LiKTe [P-6m2], constrained to the KLiSe lattice | GGA-PBEsol | calculated Eg^dir: 2.397 eV
CGe2Si5 [I-42m], sheared by +1.5% between the [110] and [001] axes | HISS | calculated Eg^dir: 1.163 eV | strain-induced change in total energy: 1.313 meV/atom | shearing stress: 1.613 GPa
GaInY4N6 [P2/m] | HSE | calculated Eg^dir: 2.170 eV
Cs2PbBr4 [C2/m] | HSE | calculated Eg^dir: 3.909 eV
CsIF6 (cesium hexafluoroiodate(V)) [R-3], biaxially strained by -1% in the (10-10) plane | HISS | calculated Eg^dir: 5.791 eV
In3GaAl2Sb6 [Pmm2] | SOGGA11-X | calculated Eg^dir: 2.348 eV
CsI2 [C2/m], +2% equibiaxial strain in (100), other strain components zero | DD-r2SCANH | calculated Eg^dir: 3.361 eV
Cd4MgS2Se3 [Imm2], +3% equibiaxial strain in (001), other strain components zero | HSE | calculated Eg^dir: 1.839 eV
CdSnTe2 [P3m1], biaxially strained by +1.5% in the (0001) plane | HSE | calculated Eg^dir: 0.408 eV
Cu3AsS4 [P-43m], under uniaxial strain of +2% in the [110] direction, other dimensions fixed | HISS (remark: doubtful) | calculated Eg^dir: 1.419 eV [expt.: unstrained Cu3AsS4 (Pmn21): smallest direct gap 1.44 eV (optical and photocurrent spectra)]
BSe (boron monoselenide) [R-3m] | vdW-DF3-opt2 | calculated Eg^dir: 2.942 eV
Tl3YAc2Te6 [C2/m], biaxially strained by +1% in the (010) plane | HSE | calculated Eg^dir: 2.171 eV | strain-induced change in total energy: 1.301 meV/atom | average in-plane normal stress (+ tensile, − compressive): 0.528 GPa
Al4CaAs4Se [R3m] | B3PW91 | calculated Eg^dir: 2.334 eV
ZnBeSeTe [Pmm2], +1.5% uniaxial strain parallel to [001] | HSE | calculated Eg^dir: 2.309 eV
Rb2LiBi [Cmcm], -1% biaxial strain in the (001) plane | HLE16 | calculated Eg^dir: 1.322 eV
Al2BaTe4 [I422] | HSE | calculated Eg^dir: 2.486 eV
ZnMg3Ge2O8 [P-3m1] | HSE | calculated Eg^dir: 5.091 eV
ZnCaLi2Rb2Se4 [C222], sheared by +1.12% between the [010] and [001] axes | PBE0 | calculated Eg^dir: 3.989 eV
VAg3S2Se2 [Cmm2], constrained to the Na3VS2Se2 lattice | HSE | calculated Eg^dir: 1.900 eV
Be2SeTe [I-42d] | PBEsol+D3(BJ) | calculated Eg^dir: 3.633 eV
Ru2ZrSi [Fm-3m], -3% uniaxial strain parallel to [001] | GW (G0W0@r2SCAN) | calculated Eg^dir: 0.668 eV
scheelite-type BaWO4 [I41/a] | evGW0@PBEsol | calculated Eg^dir: 7.553 eV
AlInAsSb [Pmm2] | AK13 | calculated Eg^dir: 1.061 eV
AgSrPO4 [I-4], constrained to the CaAgPO4 lattice | HLE17 | calculated Eg^dir: 4.606 eV
TlCdBiCl6 [P312] | DD-PBE0 | calculated Eg^dir: 5.450 eV
InKSe [Cmcm] | HISS | calculated Eg^dir: 0.762 eV | mh* (harmonic average over directions): 0.133 m0
Mg2SrH6 [P4/mmm] | AM05+SOC | calculated Eg^dir: 2.602 eV
CaGeP2O8 [C2/m], constrained to the CaSnP2O8 lattice | TPSSh | calculated Eg^dir: 5.162 eV
A-type Y2O3 [P-3m1], +1.8% shear strain between [0001] and [11-20] | TASK | calculated Eg^dir: 6.307 eV [expt.: unstrained Y2O3 (Ia-3): band gap 5.6 eV (approximate)]
SrIn2P2 [R-3m], on the lattice of CaIn2P2 | r2SCAN+rVV10 | calculated Eg^dir: 0.903 eV
Cd3Mg2S5 [Imm2], biaxially strained by +1% in the (100) plane | HSE | calculated Eg^dir: 2.687 eV
HAlO2 [R3m] | GGA-PBEsol | calculated Eg^dir: 5.917 eV